Calculated properties

## In$_{2}$AlP$_{2}$Sb (Cm, #8)
r²SCAN results
volume per atom: 26.6 Å³/atom

## PtNiSe$_{4}$ (P2/m, #10)
r2SCAN+D3(BJ) results
volume per atom: 19.3 Å³/atom

## L12 VRh$_{3}$, +0.75% uniaxial deformation along [111]
MACE-MPA-0 (machine-learned potential) results
volume per atom: 14.0 Å³/atom
expt.: unstrained VRh3 (Pm-3m): volume = 13.55 Å³/atom (diffraction)

## La$_{2}$InS$_{4}$Cl (C2/m, #12)
GGA-PBEsol results
volume per atom: 22.7 Å³/atom

## Cu$_{2}$CdSnSeTe$_{3}$ (Cm, #8), +1.5% uniaxial deformation along [010]
DFT-LDA results
volume per atom: 27.7 Å³/atom

## LaY2C3O9F3 (Amm2)
r2SCAN-L results
volume per atom: 11.4 Å³/atom

## AgBiSe (Pnma, #62)
SOGGA results
volume per atom: 28.9 Å³/atom

## Al4SiGe3P4 (Cm)
r²SCAN results
volume per atom: 21.2 Å³/atom

## InAlPAs (R3m, #160), +3% (0001) biaxial strain
PBEsol+D3(BJ) results
volume per atom: 24.4 Å³/atom

## gallium monophosphide (I4mm, #107)
PET-OMAD-S (machine-learned potential) results
volume per atom: 17.7 Å³/atom
expt.: GaP (F-43m): volume = 20.24 Å³/atom (diffraction)

## D022 VPt$_{3}$ (I4/mmm, #139), +1.5% uniaxial deformation along [110]
MEAM (force field) results
volume per atom: 14.6 Å³/atom
expt.: unstrained VPt3 (I4/mmm): volume = 14.58 Å³/atom (diffraction)

## Ca$_{2}$Au$_{2}$SeTeF$_{2}$ (P4mm, #99)
SevenNet-0 (machine-learned potential) results
volume per atom: 20.2 Å³/atom

## TiSn (P6/mmm, #191)
GGA-PBEsol results
volume per atom: 21.8 Å³/atom

## Y$_{4}$AgCd (P4/mmm, #123)
r²SCAN results
volume per atom: 28.2 Å³/atom

## Cd$_{2}$Pb$_{2}$S$_{3}$Te (R3m, #160)
PET-OMAD-S+D3(BJ) (machine-learned potential) results
volume per atom: 30.7 Å³/atom

## KAlSeTe (I212121), +1.2% uniaxial strain along [010]
r²SCAN results
volume per atom: 32.8 Å³/atom

## Ba$_{2}$P (Fm$\bar{3}$m, #225)
GGA-PBEsol results
volume per atom: 35.8 Å³/atom

## TiNb2 (Cmcm)
HSE results
volume per atom: 17.5 Å³/atom

## CdZnSeTe (Pmm2, #25), +3% (001) biaxial strain
r²SCAN results
volume per atom: 29.2 Å³/atom

## VTa5Pt2 (P-4m2)
r²SCAN results
volume per atom: 16.7 Å³/atom

## ScCo3B2 (P6/mmm)
MS-B86bl results
volume per atom: 10.1 Å³/atom
expt.: volume = 10.23 Å³/atom (diffraction)

## Ta2W4Mo (R-3m), +1.6% uniaxial strain along [0001]
r²SCAN results
volume per atom: 16.4 Å³/atom

## Ca2GeO4 (Fddd)
r2SCAN+D3(BJ) results
volume per atom: 13.8 Å³/atom
expt.: Ca2GeO4 (Pnma): volume = 14.46 Å³/atom (295 K, diffraction)

## HfPt$_{2}$S$_{6}$ (C2/m, #12)
rVV10 results
volume per atom: 21.1 Å³/atom

## La$_{2}$InCu (Fm$\bar{3}$m, #225)
MACE-MPA-0 (machine-learned potential) results
volume per atom: 28.2 Å³/atom

## trigonal Cs1 Ir1 S2 (P$\bar{3}$m1, no. 164)
SevenNet-l3i5 (machine-learned potential) results
volume per atom: 23.5 Å³/atom

## B2 iron monosilicide, pressurized to 12 GPa
HSE03 results
volume per atom: 9.6 Å³/atom

## V$_{3}$Cu$_{2}$ (I4/mmm, #139)
SevenNet-0 (machine-learned potential) results
volume per atom: 13.0 Å³/atom

## Cs2Li4Br3Cl3 (I222)
HISS+SOC results
volume per atom: 27.5 Å³/atom

## CdPtH$_{6}$ (R$\bar{3}$, #148)
HSE results
volume per atom: 9.5 Å³/atom

## Hf$_{3}$SiO$_{8}$ (P$\bar{4}$3m, #215)
GGA-PBEsol results
volume per atom: 10.3 Å³/atom

## Sr2AuP (Fm-3m)
PBEsol+D3 results
volume per atom: 25.0 Å³/atom